Calculated properties

WC+SOC gives gamma′-TaCo₃ (+0.75% shear strain between [001] and [110]) a density of states within about 0.2 eV of the Fermi energy of 0.976 states/eV per atom and a Fermi velocity averaged over the Fermi surface of 2.521 10⁵ m/s.

hybrid DFT (HSE06) predicts that Li3AgAl4O8 (R-3m) has a cell volume per atom of 10 Å³/atom.

When YPd3 (Pm-3m) is measured, the volume is 16.74 Å³/atom (diffraction). DFT (LDA) predicts that L12 YPd₃ has a cell volume per atom of 16 Å³/atom.

MACE-MPA-0 (machine-learned potential) gives Ir3Pt2Ni (C2/m) a lowest Γ-point phonon frequency excluding acoustic modes (imaginary reported as negative) of 78.37 cm⁻¹.

DFT (r2SCAN) predicts that ordered Hf₀.₅Ti₀.₅AuCuIn (I4̄, tetragonal) has a density of states within about 0.4 eV of the Fermi energy of 0.672 states/eV per atom.

DFT (PBEsol) predicts that Li2CrBr4 (C2/m) (+0.8% biaxial strain in the (010) plane) has a calculated bandgap of 0.4 eV.

hybrid DFT (HSE06) gives RbBaCl₃ (P4/mbm, tetragonal) a cell volume per atom of 39 Å³/atom.

hybrid DFT (HSE06) predicts that Co6TiSi4 (P-6m2) has a density of states within about 0.4 eV of the Fermi energy of 0.329 states/eV per atom.

hybrid DFT (HSE06) gives Co₆PdGe₄ (P3m1, trigonal) (remark: doubtful) an E_f of -0.2 eV atom⁻¹.

WC predicts that AgGa2PSe2 (I-4m2) has a strong-absorption onset (α = 10 μm⁻¹) of 1.988 eV, an optical reflectivity at a wavelength of 589 nm of 31.07 %, a refractive index n (λ = 589 nm) of 3.419, an imaginary refractive index (589 nm) of 0.558, a refractive index n (λ = 193 nm) of 1.954 and an imaginary refractive index (193 nm) of 2.380.

DFT (PBEsol) predicts that Hf2Ir2CoNiAl2 (P-4m2) (+2% uniaxial strain along [100]) has a density of states within about 0.2 eV of the Fermi energy of 0.504 states/eV per atom, a spin polarisation near the Fermi level of 17.45 %, a maximum spin magnetic moment on a single atom of 0.994 μB, an energy relative to the unstrained structure of 3.734 meV atom⁻¹ and a uniaxial stress (tension positive) of 3.871 GPa.

DFT (r2SCAN) gives PdNi3B2 (Fmm2) a longest Ni–X distance (X = first-shell neighbor) of 2.212 Å.

DFT (r2SCAN) predicts that CdHg3STe3 (Amm2) has an E_f of -0.3 eV atom⁻¹.

DFT (r2SCAN) predicts that Cs₅AgAs₂ (R3̄m, rhombohedral) has a K_0 of 16 GPa.

MACE-MPA-0 (machine-learned potential) predicts that NbTa₄Mo (C2/m, monoclinic) has a K_0 of 214 GPa.

DFT (r2SCAN) predicts that YGeTaO6 (P-31m) has an electron effective mass of 2.05 m_e.